Computed values

| Formula | Symmetry | Case | Method | Remark | Result | lab value |
|---|---|---|---|---|---|---|
| Mg2BeCd3Te6 | P3m1 | -1.5% biaxial strain in the (0001) plane | DFT (r2SCAN) | - | volume 32 Å³ per atom | - |
| Na2TiFCl4 | P4/mmm | - | hybrid DFT (HSE06) | - | volume 24 Å³ per atom | - |
| C₄H₁₂Si | Pnma | at 6 GPa | rVV10 | - | computed band gap 6.4 eV | - |
| HfMnTe₄ | P3̄m1 | - | vdW-DF-C09 | - | magnetic moment 0.5 μB per atom | - |
| C₅H₈Se₃ | C2/c | on the lattice of C5H8Te3 | rVV10 | doubtful | hole mass (harmonic mean over directions) 2.428 m_e | - |
| SrFeAlSe₄ | P4/nbm | - | WC | - | volume 26 Å³ per atom | - |
| Sr₂UNiO₆ | Fm3̄m | - | r2SCAN+SOC | - | largest spin moment on one atom 1.577 μB; largest orbital moment on one atom, in size 0.108 μB | - |
| PtSi2 | Pnnm | - | rev-vdW-DF2 | - | elastic Debye temperature 383.3 K | - |
| Y₃Pd₂Cd₄ | C2/m | - | DFT (r2SCAN) | - | volume 23 Å³ per atom | - |
| Rh₅Cu | P3̄m1 | - | PBEsol+DMFT | - | largest lasting moment of a d shell in the paramagnet 0.136 μB; largest instantaneous moment of a d shell 1.311 μB; mass enhancement of the quasiparticles 1.212 | - |
| K₂MgGeS₄ | I4̄2m | - | DFT-PBEsol | - | static dielectric constant 8 | - |
| C₁₈H₁₂Br₄ | P1̄ | - | PET-MAD-S 1.6+D3(BJ) (machine-learned potential) | - | volume 13 Å³ per atom | - |
| SnGe₂SiTe₈ | P4̄ | - | PBE0-1/3 | - | onset of strong absorption (10 per μm) 2.459 eV; reflectance at 589 nm 33.10 %; refractive index at 589 nm 3.706; extinction coefficient at 589 nm 0.111; refractive index at 193 nm 1.913; extinction coefficient at 193 nm 2.442 | - |
| AgAlO₂ | R3̄m | on the lattice of AgGaO2 | hybrid DFT (HSE06) | - | computed band gap 2.6 eV | unstrained AgAlO2 (3-layer polytype, R-3m): band gap 3.2 eV (powder, diffuse reflectance) |
| CrPt | Pmma | -1% biaxial strain in the (001) plane | BEEF-vdW | - | magnetic moment 0.0 μB per atom | - |
| Si7C | Pm | at 5 GPa | DFT (r2SCAN) | - | volume 17 Å³ per atom | - |